{"compound": "trigonal VMoSSe₃", "space_group": "P3m1", "system": "in the TaMoSSe₃ lattice", "method": "r2SCAN+rVV10", "electronic DOS in a window of about ±0.2 eV centered on the Fermi energy [states/eV per atom]": 0.100, "spin polarisation in the vicinity of the Fermi level [%]": -10.25, "maximum local spin moment [Bohr magnetons]": 1.118}
{"compound": "orthorhombic ScBiOS₂", "space_group": "Ima2", "method": "DSH", "theoretical minimum vertical band gap [eV]": 2.250}
{"compound": "cubic Ba₂TiPtO₆", "space_group": "Fm3̄m", "method": "PET-OMAD-S (machine-learned potential)", "isotropic shear modulus μ (Hill approximation) [GPa]": 91.21, "Hill Young's modulus EH [GPa]": 233.1, "single-crystal elastic constant C11 [GPa]": 286.6, "single-crystal elastic constant C12 [GPa]": 118.7, "single-crystal elastic constant C44 [GPa]": 96.38, "polycrystalline Poisson's ratio ν (Hill average)": 0.278}
{"compound": "rhombohedral Ag₂NiO₂", "space_group": "R3̄m", "method": "PBEsol", "lowest optical-branch frequency at the BZ center (negative for an imaginary mode) [cm^-1]": -37.51}
{"compound": "NbCoNiAl", "space_group": "F-43m", "system": "+2% uniaxial strain along [111], other dimensions held", "method": "SevenNet-l3i5 (machine-learned potential)", "lowest optical-branch frequency at the BZ center (negative for an imaginary mode) [cm^-1]": 62.34}
{"compound": "monoclinic Ba₃Sr₃O₂Se₄", "space_group": "C2", "method": "HSE12", "theoretical minimum vertical band gap [eV]": 3.389}
{"compound": "tetragonal Cs₂CdCl₃I", "space_group": "I4mm", "system": "in the Cs₂PbCl₃I lattice", "method": "HISS+SOC", "theoretical minimum vertical band gap [eV]": 4.077}
{"compound": "tetragonal Y₃Zn₂Si", "space_group": "P4/mmm", "method": "HSE06", "ΔEf [eV/atom]": -0.5}
{"compound": "monoclinic Sn₃Se₂Te", "space_group": "C2/c", "method": "TASK", "remark": "doubtful: the gap is so narrow that the bands may be inverted", "directionally averaged hole effective mass (harmonic mean) [m_0]": 0.049}
{"compound": "rhombohedral GaAlPAs", "space_group": "R3m", "system": "ε_[0001] = -3%, uniaxial", "method": "r2SCAN", "length of lattice vector a [Å]": 3.960, "c [Å]": 18.70, "calculated density [g/cc]": 3.975, "mean NN distance [Å]": 2.367, "minimum first-shell distance around As [Å]": 2.416, "longest As bond length in the first coordination shell [Å]": 2.417}
{"compound": "trigonal Cd₄Pb₂SSe₅", "space_group": "P3m1", "system": "in the Cd₄Hg₂SSe₅ lattice", "method": "HSE06", "theoretical minimum vertical band gap [eV]": 1.925}
{"compound": "rutile MgF2", "space_group": "P42/mnm", "method": "LDA", "volume per atom [A^3/atom]": 11, "lab value": "volume 10.87 Å³/atom (diffraction)"}